zinc-blende AlAs (110) surface, 18.1 Å slab
functional: HSE06@PBE
ionization potential (IP): 5.74 eV
expt.: AlAs (F-43m): ionisation energy 6 eV

Re2Mo2WS10 [Cm, no. 8], atomically thin sheet, 1-layer
functional: PBE
ionization potential (IP): 4.61 eV

AgInTe2 [R3m], (11-20) surface, 7.0 Å film
functional: PBE
ionization potential (IP): 5.03 eV

scheelite-type VYO4 (001) surface, 5.6 Å slab
functional: r2SCAN
ionization potential (IP): 7.64 eV

InGaAsBi (11-20) surface [R3m, no. 160], 4.4 Å slab
functional: HSE06+D4
ionization potential (IP): 5.03 eV

Tl3AsSe3 (11-20) surface [R3m, no. 160], 4.9 Å slab
functional: PBEsol
ionization potential (IP): 4.55 eV

InGaSeTe [Cm], sheet, 1 layer
functional: r2SCAN+D3(BJ)
remark: doubtful
ionization potential (IP): 5.59 eV

corundum-type In2O3 [R-3c], (10-11) surface, 9.2 Å film
functional: AM05
ionization potential (IP): 6.30 eV
expt.: In2O3 (Ia-3): ionisation energy 8.15 eV

rock-salt NaH (001) surface, 16.8 Å slab
functional: HSE06@PBE
ionization potential (IP): 4.92 eV

Mg4ZnS5 [C2/m], (100) surface, 5.3 Å film
functional: PBE
ionization potential (IP): 5.05 eV

LiBr, film with its surfaces parallel to the (001) planes, t ≈ 14 Å, outermost Li atoms replaced with Cu
functional: PBE
ionization potential (IP): 4.79 eV

low quartz (SiO2), (0001)-oriented surface, 10.9 Å slab
functional: PBE0@PBE
ionization potential (IP): 10.15 eV
expt.: SiO2 (amorphous): ionisation energy 9.4 eV

SnSSe [P3m1], sheet, 1 layer
functional: LDA
remark: doubtful
ionization potential (IP): 6.15 eV

MoSSe [C2/m, no. 12], atomically thin sheet, 2-layer stack
functional: BLYP
ionization potential (IP): 4.86 eV

ordered In0.75Ga0.25Sb (010) surface [Cm, no. 8], 9.2 Å slab
functional: vdW-DF-cx
ionization potential (IP): 4.52 eV

hexagonal GeSb2Te4 [R-3m], sheet, 1 layer
functional: PBE+D2
ionization potential (IP): 4.87 eV

HfO2 (100) surface [P42/nmc, no. 137], 5.4 Å slab
functional: LDA
ionization potential (IP): 5.07 eV

ordered GaTe0.5Se0.5, atomically thin sheet, biaxially strained in-plane by +0.5%
functional: PBEsol
remark: doubtful
ionization potential (IP): 5.67 eV

In2Al2S5O [C2], (100) surface, 9.1 Å film
functional: PBEsol
ionization potential (IP): 5.57 eV

Bi4Sb2Te9 [C2/m], sheet, 1 layer
functional: r2SCAN+D3(BJ)
ionization potential (IP): 5.31 eV

β-PbF2 (111) surface, 10.2 Å slab
functional: HSE06@PBE
ionization potential (IP): 7.62 eV

BiSb3Se2Te4 (010) surface [Cm, no. 8], 4.2 Å slab
functional: PBEsol
ionization potential (IP): 4.83 eV

Ge2SSe [Pmc21], sheet, 2 layers
functional: SCAN
remark: doubtful
ionization potential (IP): 4.91 eV
expt.: Ge2SSe (alloy, Pnma): ionisation energy 5.6 eV (XPS)

ordered Hf0.5Zr0.5O2 (010) surface [P21/m, no. 11], 3.6 Å slab
functional: PBEsol
ionization potential (IP): 6.12 eV